Calculated properties

## Nd₂Ni₂GeSi (P6̄m2)
r2SCAN results
atomic volume: 19.8 Å^3/atom

## Cu₄AlGaS₆ (Cm), +1.2% biaxial strain in the (001) plane
PBEsol results
atomic volume: 18.0 Å^3/atom

## Sc₂BN₃ (C2/m)
PBEsol results
atomic volume: 10.4 Å^3/atom

## Sn₃SiGe₄ (R3m)
PBEsol results
atomic volume: 26.8 Å^3/atom

## Ba₄SeTe₃ (Pmmm), -2.4% biaxial strain in the (001) plane
LDA results
atomic volume: 37.9 Å^3/atom

## Rb₂Sb₂STe₃ (P1)
PBEsol results
atomic volume: 38.6 Å^3/atom

## Ca₂HfZrSbP₃ (Pm), at 4 GPa
PBEsol results
atomic volume: 20.9 Å^3/atom

## FePd₅ (P6̄2m)
PBEsol results
atomic volume: 14.2 Å^3/atom

## MgCdO₂ (I4̄2d)
MACE-MPA-0 (machine-learned potential) results
atomic volume: 14.4 Å^3/atom

## Sr₂Pd₂FeRuGe₄ (C222)
r2SCAN results
remark: doubtful
atomic volume: 19.4 Å^3/atom

## ZnGeP₂ (P4̄m2)
PET-OMat-S (machine-learned potential) results
atomic volume: 20.5 Å^3/atom
expt.: ZnGeP2 (I-42d): volume 20.05 Å³/atom (diffraction)

## NaGaSiO4 (I-4)
MS0 results
atomic volume: 13.4 Å^3/atom

## Mg3HfPd4 (P4/mmm)
PBEsol results
atomic volume: 16.2 Å^3/atom

## Pd₃Zn (I4/mmm)
HSE12s results
atomic volume: 14.7 Å^3/atom

## Ac₂Lu₂Te₅S (Cm)
BEEF-vdW results
atomic volume: 33.7 Å^3/atom

## In₃AsSb₂ (P3m1)
BLYP results
atomic volume: 36.9 Å^3/atom